| Compound | Symmetry | System | Functional | Remark | Volume [Å3/atom] | lab value |
|---|---|---|---|---|---|---|
| intermetallic Fe6Co | R-3m, rhombohedral | at 4.5 GPa | DFT-PBEsol | - | 10.7 | - |
| Ti7C2N5 | C2/m, monoclinic | at 8 GPa | GFN1-xTB (tight binding) | - | 9.1 | - |
| NpSn3 | P4/mmm | - | MACE-MPA-0 (machine-learned potential) | - | 25.7 | NpSn3 (Pm-3m): volume = 24.77 Å³/atom (diffraction) |
| barium strontium scandium oxide (BaSrSc4O8) | F-43m, cubic | - | rigid-ion Morse (force field) | - | 14.8 | - |
| intermetallic Hf2ZrTi3Sn3 | Amm2, orthorhombic | - | DFT (r2SCAN) | - | 20.6 | - |
| intermetallic NiCuAl2 | P4/mmm, tetragonal | -1% biaxial strain in the (001) plane | DFT-PBEsol | - | 12.2 | - |
| In3Al3P2As4 | P3m1, trigonal | - | DFT-PBEsol | - | 24.6 | - |
| FeSbSe | P21/c, monoclinic | -2.4% biaxial strain in the (001) plane | hybrid DFT (HSE06) | - | 16.9 | - |
| CaCrCl6 | R-3 | - | DFT (r2SCAN) | - | 24.0 | - |
| titanium cobalt selenide (Ti4CoSe8) | C2/m, monoclinic | - | PET-OMat-S (machine-learned potential) | - | 20.0 | - |
| intermetallic Au8Al | C2/m, monoclinic | - | DFT-PBEsol | - | 17.0 | - |
| calcium tin zinc oxide (CaSn2ZnO4) | Imm2, orthorhombic | - | rev-vdW-DF2 | - | 16.9 | - |
| lithium gallium lead oxide (LiGaPb2O6) | P-31m, trigonal | - | MACE-MPA-0 (machine-learned potential) | - | 12.4 | - |
| Hg4SeS3 | Cmmm | - | DFT (r2SCAN) | - | 21.8 | - |
| pyrochlore Pb2Ta2O7 | Fd-3m | - | DFT (r2SCAN) | - | 14.1 | - |
| intermetallic Co4CuAl5 | R-3m, rhombohedral | +2% biaxial strain in the (0001) plane | CHGNet 0.3.0 (machine-learned potential) | - | 12.2 | - |
| intermetallic AuCu7 | Fm-3m, cubic | - | GFN1-xTB (tight binding) | - | 14.5 | - |
| intermetallic Lu4CuIn3 | P4/mmm, tetragonal | +1.6% biaxial strain in the (001) plane | PET-MAD-S 1.6 (machine-learned potential) | - | 23.4 | - |
| calcium zinc oxide (Ca3ZnO) | Pm-3m, cubic | - | PET-OMat-S (machine-learned potential) | - | 22.8 | - |
| SnGe | Amm2 | -0.5% uniaxial strain along [100] | GFN1-xTB (tight binding) | - | 20.1 | - |
| In3GaAsSb3 | R3m, rhombohedral | +0.8% biaxial strain in the (10-10) plane | BEEF-vdW | - | 34.3 | - |
| Rh10SiGe5 | Pm | - | DFT (r2SCAN) | - | 14.1 | - |
| hafnium nickel silicide (HfNi2Si2) | I4/mmm, tetragonal | +1% uniaxial strain along [110] | SG4 | - | 13.3 | - |
| strontium ruthenium aluminum oxide (Sr2RuAlO6) | Fm-3m, cubic | - | MACE-MPA-0 (machine-learned potential) | not the ground state | 11.8 | - |
| cesium lead mercury chloride (Cs2PbHgCl6) | P4/mmm, tetragonal | P4/mmm order with 33% unlike pairs | DFT-PBEsol | - | 32.5 | - |
| Zn3Se2Te | I-4m2, tetragonal | - | hybrid DFT (HSE06) | - | 25.0 | - |
| Sr3In2Cu2O5Se2 | I4/mmm, tetragonal | - | DFT (r2SCAN) | - | 16.8 | - |
| Ga2AlB2P5 | R3m, rhombohedral | +2% uniaxial strain along [0001] | DFT-PBEsol | - | 16.8 | - |
| C6H8Cl2N2Ni | P2/c, monoclinic | - | rVV10 | - | 10.8 | - |
| intermetallic TaMo2W3Al2 | C2, monoclinic | - | DFT-PBEsol | - | 15.4 | - |
| GaAl3SbPAs2 | Amm2, orthorhombic | - | r2SCAN+D3(BJ) | - | 23.4 | - |
| sodium scandium niobium oxide (NaSc2NbO6) | R3, rhombohedral | - | MACE-MPA-0 (machine-learned potential) | - | 12.5 | - |